Computed values

Crystal & Space group & Case & Theory & Remark & Result & experimental value \\
\hline
rhombohedral LaAlO₃ & - & - & MS2 & - & lattice parameter a 5.352 Å; unit-cell edge length c 13.066 Å & a = 3.79 Å (rhombohedrally distorted perovskite, pseudo-cubic cell) \\
cesium antimonide (Cs₂Sb) & Pnma & - & BEEF-vdW & - & formation energy -0.4 eV per atom & - \\
BeTe & F-43m & - & MS2 & - & formation energy -0.5 eV per atom & - \\
hexagonal Na3Sb & P63/mmc & on the r2SCAN+rVV10 structure & G0W0 and the Wannier-Mott model, for the lowest exciton, which may be dark or indirect & with the binding by the Wannier–Mott model & calculated opt. band gap 1.47 eV & band gap 1.1 eV (α) \\
cesium arsenide (Cs₃As) & P6₃cm & - & LAK & - & formation energy -0.4 eV per atom & - \\
D8m V₅Si₃ & - & - & vdW-DF-cx & - & site-resolved spin magnetic moment of V 0.00 μB & - \\
antifluorite Rb2O & Fm-3m & - & LDA & - & formation energy -1.2 eV per atom & formation enthalpy -339 kJ/mol (298 K, Kubaschewski thermochemical tables) \\
2H-SnS₂ & - & - & PBEsol & - & bulk modulus 24 GPa & bulk modulus 27.9 GPa \\
manganese tantalum oxide (Mn₃Ta₂O₈) & I4₁/a & - & r²SCAN+U & - & lattice parameter a 11.274 Å; unit-cell edge length c 9.830 Å & a = 11.213, c = 9.772 Å (100 K, diffraction) \\
cubic Rb₂TeI₆ & - & - & PBE & - & V/N 47 A^3/atom & - \\
wolframite-type NiWO₄ & - & - & PBEsol & the highest of several in any direction & ωLO(q → 0) 820 cm⁻¹ & - \\
orthorhombic perovskite SmScO₃ & - & - & MS2 & - & aggregate shear modulus 87.8 GPa; Young's modulus (isotropic average) 226 GPa; aggregate Poisson's ratio 0.287; elastic tensor component C11 315 GPa; elastic tensor component C12 120 GPa; elastic tensor component C13 132 GPa & - \\
aragonite-type SrCO₃ & - & - & HSEsol & - & calculated lowest direct bandgap 6.43 eV & - \\
potassium gadolinium fluoride (K₃GdF₆) & P2₁/c & - & r²SCAN0 & - & formation energy -3.6 eV per atom & - \\
aluminum antimonide (AlSb) & F4̄3m & r2SCAN+rVV10 optimized structure & HSE06 with spin-orbit coupling & - & calculated lowest direct bandgap 2.09 eV & smallest direct gap 2.39 eV (zincblende, 0 K) \\
TeCl₄ & C2/c & - & optB86b-vdW & - & lattice parameter a 16.784 Å; b 10.454 Å; unit-cell edge length c 14.981 Å; β angle 116.75 deg & - \\
zinc manganese oxide (ZnMn₂O₄) & I4₁/amd & - & LDA & the same as without the splitting, since it is a metal in LDA & highest Γ-point phonon frequency including LO-TO splitting 700 cm⁻¹ & - \\
MgIn2S4 & Imma & - & vdW-DF-cx & - & formation energy -0.9 eV per atom & - \\
cesium manganese bromide (CsMnBr₃) & P6₃/mmc & - & RPBE, Reuss's bound, as under hydrostatic pressure & - & bulk modulus 8 GPa & - \\
CdSb-type ZnSb & - & - & revPBE+D3 & - & bulk modulus 59 GPa & bulk modulus 54.8 GPa (roughly, at 300 K, from ultrasonic elastic constants) \\
yttrium chromium oxide (YCrO₄) & I4₁/amd & - & MS2 & - & lattice parameter a 7.133 Å; unit-cell edge length c 6.226 Å & a = 7.112, c = 6.251 Å (diffraction) \\
europium gallium selenide (EuGa₂Se₄) & Fddd & r2SCAN+rVV10 optimized structure & r²SCAN0 & - & calculated lowest direct bandgap 3.11 eV & - \\
cesium gadolinium mercury selenide (CsGdHgSe₃) & Cmcm & - & PBEsol & - & lattice parameter a 4.251 Å; b 15.845 Å; unit-cell edge length c 10.986 Å & a = 4.238, b = 15.73, c = 11.011 Å (153 K, diffraction, on the paper's own axes) \\
cesium silver vanadium sulfide (Cs₂AgVS₄) & Fddd & - & AM05 & - & V/N 31 A^3/atom & volume 30.87 Å³/atom (diffraction) \\